Experiment gives CdSe (P63mc) an electron affinity of 4.95 eV (approximate value). We ran PBEsol on zincblende CdSe (110) (6.5-Å-thick slab) and found that its EA is 4.15 eV.
We ran PBEsol on C14 SrMg2 and found that its density of states within about 0.4 eV of the Fermi energy is 0.777 states/eV per atom.
We ran HSE06 on Sr2ZrTiO6 in I4/m and found that its calculated smallest valence-to-conduction band gap at the same k-point is 4.157 eV.
We ran HSE06 on SiGeN2O in P21 (remark: doubtful: it includes the strain energy of another functional's geometry) and found that its mixing energy relative to Si2N2O and Ge2N2O in the Cmc21 structure is 2.561 meV per atom.
When a neutral native Au interstitial (Au(i)) in KAuS in Cmcm, #63 (24-atom supercell) is calculated with revPBE+D3(BJ), the calculated maximum bandgap in the neighbourhood of the Fermi energy is 1.343 eV and the calculated energy separation between the highest filled and lowest empty states is 0.000 eV.
When PtPdGeSi (100) in Pmn2_1, #31 (7.2-Å-thick slab) is calculated with PBE+SOC, the electron work function is 4.66 eV.
We ran AM05 on a Si dopant on an Al site (SiAl) (next to 6 Al, 2 Ni and 3 Pt) in PtNiAl3 in Cm, #8 (-0.5% (11-20) epitaxial strain, dopant fraction 1/18) and found that its density of states within about 0.4 eV of the Fermi energy is 0.232 states/eV per atom.
When a nanosheet of BiSbSeTe2 in R3m, #160 (2-layer) is calculated with PBE+D3(BJ) (remark: doubtful), the E_vac − E_VBM is 4.87 eV.
We ran PBE+D3(BJ) on the (0001) surface of In3Sr in P63/mmc (10.0 Å film) (remark: doubtful) and found that its density of states within about 0.2 eV of the Fermi energy is 0.541 states/eV per atom.
When FeTeSe in Pmn2_1, #31 is calculated with PBEsol, the length of lattice vector a is 3.702 angstrom, the unit cell dimension b is 4.944 angstrom, the lattice parameter c is 5.939 angstrom, the density is 8.018 g/cm^3, the mean NN distance is 2.410 angstrom and the shortest nearest-neighbor distance is 2.379 angstrom.
We ran PBEsol+D3(BJ) on a sheet of Bi2Sb4Se3Te6 in C2/m (1 layer) and found that its calculated smallest valence-to-conduction band gap at the same k-point is 1.046 eV.
As measured, Ca2Mn3O8 (C2/m) has an ordered moment of 2 μB (for Mn, 4 K, neutron powder diffraction). When Ca2Mn3O8 in C2/m, #12 is calculated with revPBE, the highest spin magnetic moment among all atomic sites is 2.450 μ_B.
We ran PBEsol on AlBP2 in P-4m2, #115 and found that its atomic volume is 15.8 Å³ per atom.
We ran PBEsol on the (100) surface of SnGeO4 in Pmn21 (4.6 Å film) and found that its mean NN distance is 1.816 angstrom, its film thickness t from the outermost nuclear positions is 4.853 angstrom and its shortest nearest-neighbor distance is 1.655 angstrom.
We ran PBEsol+U on a neutral Ni vacancy in H2NiO2 in P-3m1 (under +0.75% of biaxial strain in the (0001) plane, 45-atom cell) and found that its net spin magnetisation per cell is 14 μ_B and its highest spin magnetic moment among all atomic sites is 1.668 μ_B.
When ZnGeO3 (R-3) is measured, a = 4.957, c = 13.86 Å (ilmenite type, high-pressure phase). We ran PBE on ilmenite-type ZnGeO3 and found that its length of lattice vector a is 5.041 angstrom and its lattice parameter c is 14.07 angstrom.